Computed values

1. SrLaCuSe₃ (P2₁/m, no. 11), (010)-oriented surface, slab thickness = 6.2 Å: HISS+SOC theoretical minimum direct energy gap 2.276 eV
2. ScInS2 (R-3m), (11-20) surface, 5.5 Å film: HSE06 hybrid DFT theoretical minimum direct energy gap 1.681 eV
3. RbScS₂ (R3̄m, no. 166), (112̄0)-oriented surface, slab thickness = 9.5 Å: HISS theoretical minimum direct energy gap 3.230 eV
4. HgZnS₂ (Pmc2₁, no. 26): PBEsol+U theoretical minimum direct energy gap 0.495 eV
5. InGa₂As₂Sb (Imm2, no. 44), (100)-oriented surface, slab thickness = 4.2 Å: HSE03 theoretical minimum direct energy gap 1.870 eV
6. CaRu2O6 (P-31m), (11-20) surface, 10.4 Å film: HSE06 hybrid DFT theoretical minimum direct energy gap 0.531 eV
7. MgAgCl₃ (R3̄, no. 148): HSE06 hybrid DFT theoretical minimum direct energy gap 4.651 eV
8. PbAl₂ZrO₆ (P3̄m1, no. 164), (112̄0)-oriented surface, slab thickness = 5.2 Å: HISS+SOC theoretical minimum direct energy gap 3.472 eV
9. ilmenite-type ZnSnO3 (R-3): HISS theoretical minimum direct energy gap 4.543 eV; vs experiment: band gap = 3.7 eV (powder, optical absorption)
10. CsOsNO₃ (Pnma, no. 62), (010)-oriented surface, slab thickness = 10.9 Å: HISS+SOC theoretical minimum direct energy gap 4.782 eV
11. SrTiSb₂ (R3̄m, no. 166), (112̄0)-oriented surface, slab thickness = 4.1 Å: HSE06 hybrid DFT theoretical minimum direct energy gap 1.424 eV
12. trigonal bismuth trifluoride: DFT (PBEsol) theoretical minimum direct energy gap 5.334 eV
13. Cu₂CrSe₄ (P4̄2m, no. 111): HSE06 hybrid DFT theoretical minimum direct energy gap 0.943 eV
14. Sb₂S₂Te (R3̄m, no. 166), sheet, 2-layer stack: r2SCAN+D4 theoretical minimum direct energy gap 1.198 eV
15. In₃Al₂PAs₄ (Imm2, no. 44), (100)-oriented surface, slab thickness = 4.1 Å: N12-SX theoretical minimum direct energy gap 2.568 eV
16. BaZnTiSe4, (100) film, about 12 Å thick (on the ordered crystal's own axes), with S for the outermost Se: DFT (PBEsol) theoretical minimum direct energy gap 1.958 eV
17. BiSbSe₃ (Pmn2₁, no. 31), sheet, 1 layer thick: HSEsol theoretical minimum direct energy gap 1.447 eV
18. CdHgTe₂ (P2₁/c, no. 14), sheet, 2-layer stack: HSE12 theoretical minimum direct energy gap 1.761 eV
19. ScCuSe2 (P3m1), (11-20) surface, 15.5 Å film: HISS theoretical minimum direct energy gap 2.355 eV
20. FrK2NbO4 (I-42m), (100) surface, 6.5 Å film: HSE06 hybrid DFT theoretical minimum direct energy gap 4.303 eV
21. GeI2 (P-3m1), sheet, 2 layers: r2SCAN+rVV10 theoretical minimum direct energy gap 2.535 eV
22. NaLi₂AsO₄ (Pmn2₁, no. 31), (010)-oriented surface, slab thickness = 10.4 Å: HSE06 hybrid DFT theoretical minimum direct energy gap 5.876 eV
23. MgZn₃O₄ (I4/mmm, no. 139), (100)-oriented surface, slab thickness = 10.6 Å: HISS theoretical minimum direct energy gap 4.210 eV; vs experiment: Mg0.25Zn0.75O (alloy, wurtzite, P63mc): band gap = 3.8 eV (film, 300 K, optical absorption)
24. SrAuAs (P6̄m2, no. 187), (112̄0)-oriented surface, slab thickness = 8.9 Å: optPBE-vdW theoretical minimum direct energy gap 0.243 eV